Calculated properties

GGA-PBE run on hcp Au (space group P63/mmc) finished: length of lattice vector a = 2.913 angstrom, unit cell dimension c = 4.905 angstrom, density ρ = 18.15 g/cm³, mean nearest-neighbour distance = 2.913 angstrom, average distance from Au to its 12 nearest neighbors = 2.943 angstrom [experiment: a = 2.9, c = 4.88 Å (diffraction); Au (ccp, Fm-3m): density 19.32 g/cm³ (293 K)]
GGA-PBE run on Br3CaCs (space group P6_3/mmc, No. 194) finished: length of lattice vector a = 7.987 angstrom, unit cell dimension c = 7.244 angstrom, density ρ = 3.424 g/cm³, mean nearest-neighbour distance = 3.122 angstrom, average distance from Br to its 2 nearest neighbors = 2.904 angstrom [experiment: Br3CaCs (Pm-3m): density 3.72 g/cm³ (Eu2+-doped)]
GGA-PBE run on N2NbZr (space group P4/mmm, No. 123) finished: length of lattice vector a = 3.187 angstrom, unit cell dimension c = 4.509 angstrom, density ρ = 7.692 g/cm³, mean nearest-neighbour distance = 2.254 angstrom, average distance from N to its 6 nearest neighbors = 2.254 angstrom
PBE+D3(BJ) run on HfSSe, sheet, two layers, parallel, S over Se finished: length of lattice vector a = 3.664 angstrom, mean nearest-neighbour distance = 2.582 angstrom, height difference Δz between the highest and lowest atoms = 9.551 angstrom, interlayer separation d (center to center) = 6.518 angstrom
rev-vdW-DF2 run on C, sheet, two layers, parallel, C over a hollow finished: length of lattice vector a = 2.465 angstrom, mean nearest-neighbour distance = 1.423 angstrom, height difference Δz between the highest and lowest atoms = 3.354 angstrom, interlayer separation d (center to center) = 3.353 angstrom
DFT-LDA run on ordered In0.5Ga0.25Al0.25As (space group Pmm2, No. 25) finished: length of lattice vector a = 4.118 angstrom, lattice constant b = 8.242 angstrom, unit cell dimension c = 5.833 angstrom, density ρ = 5.250 g/cm³, mean nearest-neighbour distance = 2.489 angstrom, average distance from As to its 4 nearest neighbors = 2.526 angstrom
PBE+D3(BJ) run on GaSe, 2D form, two layers, turned 180°, Se over Se finished: length of lattice vector a = 3.767 angstrom, mean nearest-neighbour distance = 2.461 angstrom, height difference Δz between the highest and lowest atoms = 13.41 angstrom, interlayer separation d (center to center) = 8.595 angstrom
GGA-PBEsol run on FeSb2Zn (space group P-3m1, No. 164) finished: length of lattice vector a = 4.148 angstrom, unit cell dimension c = 5.080 angstrom, density ρ = 8.000 g/cm³, mean nearest-neighbour distance = 2.574 angstrom, average distance from Zn to its 8 nearest neighbors = 2.758 angstrom
GGA-PBE run on AlN (space group F-43m) finished: length of lattice vector a = 4.401 angstrom, density ρ = 3.194 g/cm³, mean nearest-neighbour distance = 1.906 angstrom, average distance from Al to its 4 nearest neighbors = 1.906 angstrom [experiment: a = 4.38 Å (zincblende, metastable polytype); AlN (wurtzite, P63mc): density 3.3 g/cm³ (298 K)]
PBE+D3(BJ) run on Te2Zr, 2D form, two layers, turned 180°, Te over a deeper Te finished: length of lattice vector a = 3.879 angstrom, mean nearest-neighbour distance = 2.894 angstrom, height difference Δz between the highest and lowest atoms = 10.45 angstrom, interlayer separation d (center to center) = 6.775 angstrom
PBE+D3(BJ) run on InGaTe2, sheet, two layers, turned 180°, Te over a hollow finished: length of lattice vector a = 4.198 angstrom, mean nearest-neighbour distance = 2.698 angstrom, height difference Δz between the highest and lowest atoms = 13.76 angstrom, interlayer separation d (center to center) = 8.442 angstrom
rev-vdW-DF2 run on CoTe2, 2D form, two layers, turned 180°, Te over Te finished: length of lattice vector a = 3.737 angstrom, mean nearest-neighbour distance = 2.532 angstrom, height difference Δz between the highest and lowest atoms = 8.725 angstrom, interlayer separation d (center to center) = 6.012 angstrom
GGA-PBE run on CeCuZnP2 (space group P3m1) finished: length of lattice vector a = 4.017 angstrom, unit cell dimension c = 6.683 angstrom, density ρ = 5.885 g/cm³, mean nearest-neighbour distance = 2.508 angstrom, average distance from Ce to its 12 nearest neighbors = 3.140 angstrom
PBE+D3(BJ) run on ordered In0.5Ga0.5S0.5Se0.5, 2D form, two layers, turned 180°, Se over Ga finished: length of lattice vector a = 3.800 angstrom, mean nearest-neighbour distance = 2.513 angstrom, height difference Δz between the highest and lowest atoms = 13.16 angstrom, interlayer separation d (center to center) = 8.112 angstrom
PBE+D3(BJ) run on Sb2SSeTe, sheet, two layers, turned 180°, Te over Sb finished: length of lattice vector a = 4.041 angstrom, mean nearest-neighbour distance = 2.855 angstrom, height difference Δz between the highest and lowest atoms = 16.54 angstrom, interlayer separation d (center to center) = 9.669 angstrom
PBE+D3(BJ) run on MoSTe, 2D form, two layers, parallel, S over a hollow finished: length of lattice vector a = 3.320 angstrom, mean nearest-neighbour distance = 2.516 angstrom, height difference Δz between the highest and lowest atoms = 9.868 angstrom, interlayer separation d (center to center) = 6.482 angstrom
PBE+D3(BJ) run on InS, 2D form, two layers, parallel, S over a hollow finished: length of lattice vector a = 3.874 angstrom, mean nearest-neighbour distance = 2.534 angstrom, height difference Δz between the highest and lowest atoms = 13.25 angstrom, interlayer separation d (center to center) = 8.066 angstrom
r²SCAN run on GaHf2Pt (space group Pmmm, No. 47) finished: length of lattice vector a = 3.128 angstrom, lattice constant b = 3.884 angstrom, unit cell dimension c = 5.882 angstrom, density ρ = 14.45 g/cm³, mean nearest-neighbour distance = 2.892 angstrom, average distance from Ga to its 12 nearest neighbors = 2.946 angstrom
GGA-PBEsol run on F4MgSr (space group P4/mmm, No. 123) finished: length of lattice vector a = 3.755 angstrom, unit cell dimension c = 5.511 angstrom, density ρ = 4.016 g/cm³, mean nearest-neighbour distance = 2.271 angstrom, average distance from Mg to its 8 nearest neighbors = 2.240 angstrom [experiment: F4MgSr (Cmcm): density 3.9 g/cm³ (X-ray density, X-ray powder diffraction)]
GGA-PBEsol run on TaSiC2 (space group P63mc) finished: length of lattice vector a = 3.205 angstrom, unit cell dimension c = 10.98 angstrom, density ρ = 7.926 g/cm³, mean nearest-neighbour distance = 1.958 angstrom, average distance from Ta to its 4 nearest neighbors = 2.073 angstrom
GGA-PBE run on SnPbSeTe (space group P4/mmm) finished: length of lattice vector a = 4.482 angstrom, unit cell dimension c = 6.305 angstrom, density ρ = 6.981 g/cm³, mean nearest-neighbour distance = 3.152 angstrom, average distance from Te to its 6 nearest neighbors = 3.164 angstrom
GGA-PBEsol run on fcc Pd finished: length of lattice vector a = 3.873 angstrom, density ρ = 12.16 g/cm³, mean nearest-neighbour distance = 2.739 angstrom, average distance from Pd to its 12 nearest neighbors = 2.739 angstrom [experiment: a = 3.89 Å (cubic), density 12.02 g/cm³ (at STP)]
PBE+D3(BJ) run on MoSe2, 2D form, two layers, turned 180°, Se over a hollow finished: length of lattice vector a = 3.284 angstrom, mean nearest-neighbour distance = 2.529 angstrom, height difference Δz between the highest and lowest atoms = 9.789 angstrom, interlayer separation d (center to center) = 6.439 angstrom
PBE+D3(BJ) run on NbS2, 2D form, two layers, turned 180°, S over S finished: length of lattice vector a = 3.305 angstrom, mean nearest-neighbour distance = 2.467 angstrom, height difference Δz between the highest and lowest atoms = 9.529 angstrom, interlayer separation d (center to center) = 6.392 angstrom
PBE+D3(BJ) run on Al2CuS4, 2D form, two layers, parallel, S over S finished: length of lattice vector a = 3.544 angstrom, mean nearest-neighbour distance = 2.259 angstrom, height difference Δz between the highest and lowest atoms = 21.62 angstrom, interlayer separation d (center to center) = 12.48 angstrom
GGA-PBEsol run on ordered In0.75Al0.25As (space group Cm, No. 8) finished: length of lattice vector a = 14.02 angstrom, lattice constant b = 4.234 angstrom, unit cell dimension c = 7.325 angstrom, density ρ = 5.204 g/cm³, mean nearest-neighbour distance = 2.544 angstrom, lattice angle β of the conventional cell = 100.0 deg
GGA-PBEsol run on AgMn6N2Zn (space group P4/mmm, No. 123) finished: length of lattice vector a = 3.765 angstrom, unit cell dimension c = 7.701 angstrom, density ρ = 8.076 g/cm³, mean nearest-neighbour distance = 2.042 angstrom, average distance from N to its 6 nearest neighbors = 1.900 angstrom
GGA-PBEsol run on ordered Sn0.25Ge0.75S (space group Pm, No. 6) finished: length of lattice vector a = 3.906 angstrom, lattice constant b = 7.700 angstrom, unit cell dimension c = 5.511 angstrom, density ρ = 4.659 g/cm³, mean nearest-neighbour distance = 2.555 angstrom, lattice angle β of the conventional cell = 91.62 deg
PBE+D3(BJ) run on PtSSe, sheet, two layers, turned 180°, Se over Se finished: length of lattice vector a = 3.628 angstrom, mean nearest-neighbour distance = 2.445 angstrom, height difference Δz between the highest and lowest atoms = 7.763 angstrom, interlayer separation d (center to center) = 5.195 angstrom
r2SCAN+D3(BJ) run on orthorhombic SiS2 (space group Ibam) finished: length of lattice vector a = 5.489 angstrom, lattice constant b = 9.575 angstrom, unit cell dimension c = 5.512 angstrom, density ρ = 2.114 g/cm³, mean nearest-neighbour distance = 2.128 angstrom, average distance from S to its 2 nearest neighbors = 2.128 angstrom [experiment: a = 5.564 Å (structure determination, on the paper's own axes), density 2020 kg/m³ (298 K)]
PBE+D3(BJ) run on S2W, 2D form, two layers, turned 180°, S over S finished: length of lattice vector a = 3.157 angstrom, mean nearest-neighbour distance = 2.409 angstrom, height difference Δz between the highest and lowest atoms = 9.792 angstrom, interlayer separation d (center to center) = 6.640 angstrom
DFT-LDA run on ordered Mg0.5Zn0.5O (space group P4/mmm, No. 123) finished: length of lattice vector a = 2.970 angstrom, unit cell dimension c = 4.190 angstrom, density ρ = 5.469 g/cm³, mean nearest-neighbour distance = 2.095 angstrom, average distance from Mg to its 6 nearest neighbors = 2.098 angstrom